| Formula | Symmetry | System | Functional | Average volume per atom [Å³/atom] | experiment |
|---|---|---|---|---|---|
| Al3Cr4 | I4/mmm | -1.6% (001) biaxial strain | MACE-MPA-0 (machine-learned potential) | 12.8 | - |
| Bi3O2Se3 | I4/mmm | under 4 GPa pressure | rev-vdW-DF2 | 21.7 | - |
| wurtzite HgTe | P63mc | - | PBEsol | 34.5 | HgTe (F-43m): volume = 34.01 Å³/atom (diffraction) |
| Fe2NaSb2 | I4/mmm | -0.8% [100] uniaxial strain | PET-OMat-S (machine-learned potential) | 21.2 | - |
| Ba3As2P | P-62m | - | rMS-RPBEl | 36.1 | - |
| As2B5PSb2 | I-4m2 | - | vdW-DF | 16.0 | - |
| GaMgPd6 | P4/mmm | - | vdW-DF2 | 16.9 | - |
| AsLiOSe | Cm | - | optPBE-vdW | 19.5 | - |
| HfMo2Si4Ti | Pmm2 | - | r2SCAN | 15.4 | - |
| AlCs3F6 | Fm-3m | - | WC | 19.5 | volume = 20.26 Å³/atom (diffraction) |
| N | Immm | under 6 GPa pressure | rev-vdW-DF2 | 13.4 | - |
| Sr3Zn | P4/mmm | +3% biaxial strain in the (001) plane | vdW-DF2 | 44.1 | - |
| CO2 phase I | - | under 4 GPa pressure | LDA | 10.6 | CO2 (Pa-3) at ambient pressure: volume = 14.82 Å³/atom (150 K, diffraction) |
| BiSnTl | R3m | - | PBEsol | 33.3 | - |
| CoNbTa2W6 | Amm2 | - | PBEsol | 15.7 | - |
| AgAuCu3In | P3m1 | - | r2SCAN | 15.0 | - |
| Ta2W3 | R-3m | - | MACE-MPA-0 (machine-learned potential) | 16.8 | - |
| NbS5Se3Sn3 | Cm | under 1 GPa pressure | r2SCAN | 24.2 | - |
| C6H4F4Br2P2 | P-1 | under 3 GPa pressure | r2SCAN+D3(BJ) | 12.9 | - |
| Cu2Ni5Ru | P-6m2 | - | MACE-MPA-0 (machine-learned potential) | 11.7 | - |
| ZrS | P4/nmm | -1% uniaxial strain along [100] | vdW-DF3-opt1 | 17.6 | unstrained ZrS (P4/nmm): volume = 19.88 Å³/atom (diffraction) |
| Ta2Re4Mo | C2/m | - | r2SCAN+SOC | 15.7 | - |
| Co5IrMo2 | Amm2 | - | PBEsol | 11.7 | - |
| AlRuTa | Pmma | - | PBEsol | 15.3 | - |
| A15 SnV3 | - | - | r2SCAN | 15.0 | volume = 15.39 Å³/atom (diffraction) |
| Ag2Co2In3Sb3 | P3m1 | under 8 GPa pressure | OFR2 | 19.2 | - |
| InO | P41212 | - | PBEsol | 21.9 | - |
| AuCuInNi | P4222 | - | PBEsol | 14.5 | - |
| ordered Si0.5Ge0.5 | P-3m1 | - | HSE06 | 21.3 | - |
| Al5CoRu5Ti | I-4m2 | - | PBEsol | 13.1 | - |
| HfPtS2Se2 | Cm | - | optB88-vdW | 22.2 | - |
| ordered Ga0.4Sc0.6N | C2/m | - | PBEsol | 10.5 | - |